First-principles data

We ran PET-OMat-S (machine-learned potential) on MgCu3S3Te (P3m1) and found that its softest optical mode frequency at q = 0 (negative if unstable) is 17.17 1/cm. When NaHgF3 (R3c) is calculated with PET-MAD-S 1.6 (machine-learned potential), the elastic stiffness constant C44 is 15.02 GPa, the ν_VRH is 0.357, the longitudinal wave speed c_L in a polycrystal is 3.052 km/s, the transverse acoustic velocity v_T in polycrystalline form is 1.441 km/s and the Debye temperature from elastic constants is 197.4 K. We ran LDA on CoC4N2H4Br2 (Cmmm) (remark: doubtful) and found that its E_form is -0.26 eV/atom. When Ga4Al3SbAs6 (R3m) ([11-20], [0001] shear strain component = +1.5%) is calculated with HSE06, the calculated band gap is 0.75 eV. When W4Ni (I4/m) (-3% biaxial strain in the (001) plane) is calculated with r2SCAN, the DOS within ~0.2 eV of E_F is 0.722 states/eV per atom, the energy relative to the unstrained structure is 27.41 meV/atom and the ⟨σ_∥⟩ (tension positive) is -9.044 GPa. When γ-Ge3N4 (Fd-3m) (-2.4% biaxial strain in the (110) plane) is calculated with PBEsol+D3, the electron effective mass m* is 0.34 mₑ. We ran r2SCAN on Li6UO6 (hexalithium uranate) (R-3m) ((0001)-plane biaxial strain: +3%) (remark: doubtful: two programs disagree under PBEsol) and found that its directional harmonic mean hole mass ⟨1/m_h*⟩⁻¹ is 2.533 mₑ. When HfAg5 (P4/mmm) is calculated with TPSS, the spectral reflectance at 589 nm is 76.33 %, the real refractive index (589 nm) is 1.182, the real refractive index (193 nm) is 1.029 and the optical constant k at λ = 193 nm is 1.487. We ran r2SCAN on ordered PtSi0.25Ge0.75 (Pm) ((100)-plane biaxial strain: -1%) and found that its atomic volume is 16.0 Å3/atom. We ran PBEsol on WIrCo2 (Cmcm) (-0.8% biaxial strain in the (010) plane) and found that its longest W–X distance (X = first-shell neighbor) is 2.685 Å and its out-of-plane strain normal to (010) is 0.598 %. We ran LAK on SrRh2Ga2 (Fddd) (remark: doubtful: it includes the strain energy of another functional's geometry) and found that its E_form is -0.76 eV/atom. We ran LDA on ScSn2N3 (P-3m1) and found that its DOS within ~0.2 eV of E_F is 0.170 states/eV per atom. We ran HSE06+BSE on Li6PO5Br (F-43m) ((001)-plane biaxial strain: +0.5%) and found that its E_b (lowest direct exciton) is 0.849 eV, its energy of the lowest optically active exciton is 6.205 eV and its refractive index at 589 nm including excitonic effects is 1.774. When GaAl4PAs4 (R3m) is calculated with GFN1-xTB (tight binding), the atomic volume is 22.0 Å3/atom. When C2H6Hg (P21/c) ([001], [010] shear strain component = +2.25%) is calculated with r2SCAN+D3(BJ), the calculated E_g^dir is 4.516 eV. When Pb2CdS3 (I4/mmm) ((110)-plane biaxial strain: +1.5%) is calculated with AM05, the calculated E_g^dir is 1.030 eV. When V3ZrS3Se5 (Cm) is calculated with HSE06+D3(BJ), the net magnetic moment μ is 0.30 μ_B/atom. Experimentally, CO2 (Pa-3) at ambient pressure has a volume of 14.82 Å³/atom (150 K, diffraction). When CO2 (Pbcn) (at 1.5 GPa) is calculated with r2SCAN+D3(BJ)-ATM, the atomic volume is 12.7 Å3/atom. We ran optB88-vdW on La2Pd4Al3Si (P-4m2) ((100)-plane biaxial strain: +2.4%) and found that its DOS within ~0.2 eV of E_F is 0.640 states/eV per atom. When CrMoMn2Rh12 (I4/mmm) is calculated with PET-OMat-S (machine-learned potential), the softest optical mode frequency at q = 0 (negative if unstable) is 92.74 1/cm. When CoNi (R-3m) is calculated with LAK, the calculated band gap is 0.00 eV. When LaMn2 (Fd-3m) is calculated with r2SCAN+SOC (remark: not the ground state), the net magnetic moment μ is 2.09 μ_B/atom. We ran PBEsol on Cs2La2SSe3 (P3m1) and found that its Debye temperature from elastic constants is 200.7 K. We ran PBEsol+DMFT on YZrFe2CGe2 (Cm) and found that its largest paramagnetic-state d-shell local moment at long times is 0.211 Bohr magnetons, its max. instantaneous d moment is 1.742 Bohr magnetons and its quasiparticle mass enhancement is 1.228.